Calculated properties

| Formula | Symmetry | Case | Functional | Remark | Result | measured |
|---|---|---|---|---|---|---|
| GaFeV₃Se₈ | R3m, rhombohedral | - | PBEsol+DMFT | - | largest screened d-shell local moment in the paramagnetic phase 1.169 μB; maximum short-time (τ = 0) d-shell moment 2.087 μB | - |
| Al₂Fe₃Si₃ | P1̄, triclinic | Ru substituting for Al (15-fold site), substituted fraction x = 1/8 | HSE06 | - | calculated widest gap in the density of states around E_F 0.588 eV; calculated energy gap between occupied and unoccupied states 0.000 eV | undoped Al2Fe3Si3 (P-1): band gap = 0.18 eV (polycrystal, Arrhenius plot of resistivity) |
| Pt₂MoSi₃ | Pmc2₁, orthorhombic | Ni substituting for Pt (10-fold site), substituted fraction x = 1/8 | r²SCAN+rVV10 | - | density of electronic states g(E) within roughly 0.4 eV on either side of the Fermi level 0.217 states/eV per atom | - |
| Ni₂H | P3̄m1, trigonal | neutral missing Ni atom, 27-atom simulation cell | AM05 | doubtful | total magnetic moment per cell 1.804 μB | - |
| YHf5N6 | C2/m | - | HSE06 | - | calculated E_g 0.00 eV | - |
| Cu₃MoTe₄ | P4̄3m, cubic | - | r²SCAN+SOC | - | density of electronic states g(E) within roughly 0.4 eV on either side of the Fermi level 0.709 states/eV per atom | - |
| MgSb₂F₈ | C2/m, monoclinic | - | SCAN | doubtful: it includes the strain energy of another functional's geometry | E_form -2.84 eV/atom | - |
| MgLaZn | P31m | Li substituting for Zn (next to 6 La and 3 Mg), 1 in 9 | r2SCAN | - | density of electronic states g(E) within roughly 0.4 eV on either side of the Fermi level 0.808 states/eV per atom | - |
| ZnZr₅Sb₃ | P6₃/mcm, hexagonal | neutral Zr-on-Zn antisite defect, 36-atom supercell, elemental reference states | PBEsol | - | E_form 2.70 eV | - |
| Cd3HgZnS5 | R3m | - | SOGGA | - | hole conductivity effective mass (directional harmonic mean) 0.234 m_0 | - |
| YFePdSi2 | I-4m2 | - | SevenNet-l3i5 (machine-learned potential) | - | modulus of rigidity (Hill average) 51.94 GPa; Hill-averaged Young's modulus 137.2 GPa; elastic stiffness c11 186.5 GPa; elastic stiffness c12 86.21 GPa; elastic stiffness c13 103.4 GPa; elastic stiffness c33 193.4 GPa | - |
| CdCaCs₂I₆ | - | (101̄0)-oriented film, around 7 Å in thickness | HSE06 | - | electron affinity 2.37 eV | - |